Simulation summary

r2SCAN meta-GGA run on Rb3MgTiBr9 (#156) finished: atomic volume = 32.6 Å³ per atom
r2SCAN meta-GGA run on Ni3Ge2 (Pmmn) finished: atomic volume = 12.4 Å³ per atom
r2SCAN+U run on NbV3O10 (#85) finished: atomic volume = 12.8 Å³ per atom
r2SCAN meta-GGA run on WSi12P6 (#148) finished: atomic volume = 19.7 Å³ per atom
r2SCAN meta-GGA run on CeCuS2 (P21/c) finished: atomic volume = 20.2 Å³ per atom; vs measured: volume 20.40 Å³/atom (diffraction)
r2SCAN+rVV10 run on MgBeSe2 (#122) finished: atomic volume = 21.1 Å³ per atom
r2SCAN meta-GGA run on Ta2WRu (#225) finished: atomic volume = 16.2 Å³ per atom
r2SCAN meta-GGA run on Cr3GeB4 (#187) finished: atomic volume = 9.3 Å³ per atom
r2SCAN meta-GGA run on CaAlTaO5 (C2/c) finished: atomic volume = 12.6 Å³ per atom; vs measured: CaAlTaO5 (P21/c): volume 12.47 Å³/atom (170 K, diffraction)
r2SCAN+U run on V2Si2O7 (P-1) finished: atomic volume = 10.8 Å³ per atom
r2SCAN+U run on HgNiO2 (#166) finished: atomic volume = 12.9 Å³ per atom
r2SCAN meta-GGA run on HfIr3B4 (#176) finished: atomic volume = 10.9 Å³ per atom; vs measured: volume 10.75 Å³/atom (diffraction)
r2SCAN+rVV10 run on LuZnPO (#166) finished: atomic volume = 15.6 Å³ per atom
r2SCAN meta-GGA run on L12 MnNi3 finished: atomic volume = 11.2 Å³ per atom; vs measured: volume 11.60 Å³/atom (diffraction)
r2SCAN meta-GGA run on Cu21OTe16 (#1) finished: atomic volume = 20.8 Å³ per atom
r2SCAN meta-GGA run on CsNbO2F2 (#140) finished: atomic volume = 17.6 Å³ per atom